DFT results

| formula | symmetry | case | method | remark | result | observed |
|---|---|---|---|---|---|---|
| V4GaGe | P4/mmm | - | HSE06 | - | bulk modulus 190 GPa | - |
| CuGa3P2S2 | P-4m2 | - | r2SCAN+D3(BJ) | - | volume 19.4 Å³ per atom | - |
| CdPb3S2Se2 | R-3m, No. 166 | - | PBEsol | - | elastic constant C13 48.54 GPa; elastic constant C33 87.08 GPa; elastic constant C44 33.69 GPa; Poisson's ratio (Hill average) 0.327; longitudinal speed of sound in a polycrystal 3.459 km/s; transverse speed of sound in a polycrystal 1.754 km/s | - |
| PtCuAgSb | F-43m | - | vdW-DF3-opt2 | - | formation energy 0.01 eV per atom | - |
| W4Nb3Mo | Cm | +0.75% biaxial strain in the (001) plane | r2SCAN+D3(BJ) | - | density of states within about 0.2 eV of the Fermi level 0.462 states/eV per atom; energy relative to the unstrained cell 2.313 meV/atom; mean in-plane stress, positive in tension 3.033 GPa | - |
| Ir5Al4Ge | P4/mmm | - | MACE-MPA-0 (machine-learned potential) | - | volume 13.9 Å³ per atom | - |
| Tl2SrPb2Se4 | C2/m | - | SevenNet-l3i5 (machine-learned potential) | doubtful: it relaxed to a cell whose proportions differ from the given one's by over 8% | shear modulus (Hill average) 6.00 GPa; Young's modulus (Hill average) 16.26 GPa; Poisson's ratio (Hill average) 0.354; longitudinal speed of sound in a polycrystal 2.006 km/s; transverse speed of sound in a polycrystal 0.953 km/s; elastic Debye temperature 98.29 K | - |
| IrNbTaV | F-43m, No. 216 | - | PBEsol | - | formation energy -0.35 eV per atom | - |
| S5SeTi3 | P31m, No. 157 | - | MACE-MPA-0 (machine-learned potential) | doubtful: it includes the strain energy of another functional's geometry | energy of mixing from TiSe2 and TiS2 in the P-3m1 structure -8.783 meV/atom | - |
| NiRu | P4/mmm, No. 123 | fixed NiPt cell | TM | - | density of states within about 0.2 eV of the Fermi level 1.350 states/eV per atom; mean Fermi velocity 3.850 10⁵ m/s; largest spin moment on one atom 0.000 μB | - |
| ordered ZnTe0.75Se0.25 | Cm, No. 8 | - | r2SCAN | doubtful: this method may have relaxed the cell to another structure than the given one | volume 30.6 Å³ per atom | - |
| BiLiRb2 | Cmcm, No. 63 | - | r2SCAN | without LO-TO splitting | highest zone-center phonon 412 cm⁻¹ | - |
| BaCuGe2Ru | I-4m2, No. 119 | - | r2SCAN | - | density of states within about 0.2 eV of the Fermi level 0.554 states/eV per atom; Drude plasma energy (mean over directions) 3.420 eV; Drude plasma energy (in the basal plane) 4.060 eV; Drude plasma energy (along c) 1.452 eV; resistivity times mean free path, ρλ (mean over directions) 19.74 10⁻¹⁶ Ω m²; resistivity times mean free path, ρλ (in the basal plane) 14.08 10⁻¹⁶ Ω m² | - |
| NbNi | P2_1/m, No. 11 | fixed MoNi cell | LDA | - | density of states within about 0.2 eV of the Fermi level 0.969 states/eV per atom; mean Fermi velocity 3.328 10⁵ m/s | - |
| Ba2PbSrO4 | Cmmm | - | optB88-vdW | - | computed band gap 2.47 eV | - |
| ordered In0.6Ga0.4P0.8Sb0.2 | R3m, No. 160 | under biaxial strain of +1.6% in the (0001) plane, other dimensions fixed | N12 | - | lowest optical phonon at the zone centre (negative if imaginary) 27.29 cm⁻¹ | - |
| S2TeZn3 | I-4m2, No. 119 | - | PBEsol | - | volume 21.9 Å³ per atom | - |
| AgH6Rb2Rh | P-3m1, No. 164 | - | WC | - | lowest optical phonon at the zone centre (negative if imaginary) 15.67 cm⁻¹ | - |
| ordered Mg0.25Cd0.5Zn0.25Te | Pmm2, No. 25 | - | B1WC | doubtful: it includes the strain energy of another functional's geometry | energy of mixing from Cd3ZnTe4 and Mg3ZnTe4 in the Pmm2 structure -0.869 meV/atom | - |
| delafossite AgAlO2 | R-3m, No. 166 | -2.25% axial strain in the [1-100] direction | HSE06 | - | computed band gap 2.72 eV | unstrained AgAlO2 (3-layer polytype, R-3m): band gap = 3.2 eV (powder, diffuse reflectance) |
| ordered Mg0.25Hg0.75S0.75Te0.25 | Pmn2_1, No. 31 | - | r2SCAN | - | lowest optical phonon at the zone centre (negative if imaginary) 18.34 cm⁻¹ | - |
| Mo4TaV3 | Pmmm, No. 47 | - | PET-OMat-S (machine-learned potential) | - | formation energy -0.10 eV per atom | - |
| LaNRh2Si2 | I4/mmm, No. 139 | - | r2SCAN+SOC | - | density of states within about 0.2 eV of the Fermi level 0.335 states/eV per atom | - |
| AgCl6CsSn | P312, No. 149 | - | LDA | without LO-TO splitting | highest zone-center phonon 289 cm⁻¹ | - |
| O4SnTi | I-4m2, No. 119 | - | PBEsol | - | formation energy -2.36 eV per atom | - |
| LiO6ScSn2 | R3, No. 146 | - | r2SCAN | - | lowest optical phonon at the zone centre (negative if imaginary) 173.8 cm⁻¹ | - |
| MgHgSn2P4 | I-4 | +0.8% uniaxial strain along [001] | HSE06 | without LO-TO splitting | highest zone-center phonon 367 cm⁻¹ | - |
| AlBCu2S4 | I-4, No. 82 | (001) in-plane biaxial strain of -0.8% | HLE17 | - | computed smallest direct gap 3.154 eV | - |
| Ce3Ni2O6 | I4/mmm, No. 139 | - | TM | doubtful | density of states within about 0.4 eV of the Fermi level 0.893 states/eV per atom; spin polarisation near the Fermi level 70.68 %; largest spin moment on one atom 0.715 μB | - |
| GeSe3Sn2 | P3m1, No. 156 | (11-20) in-plane biaxial strain of -0.8% | MACE-MPA-0 (machine-learned potential) | without LO-TO splitting | highest zone-center phonon 167 cm⁻¹ | - |
| V3CoIr2 | C2/m | - | vdW-DF3-opt2 | - | density of states within about 0.4 eV of the Fermi level 1.147 states/eV per atom | - |
| P2Pt | Pa-3, No. 205 | fixed PtAs2 cell | HSE06 | - | computed band gap 0.87 eV | - |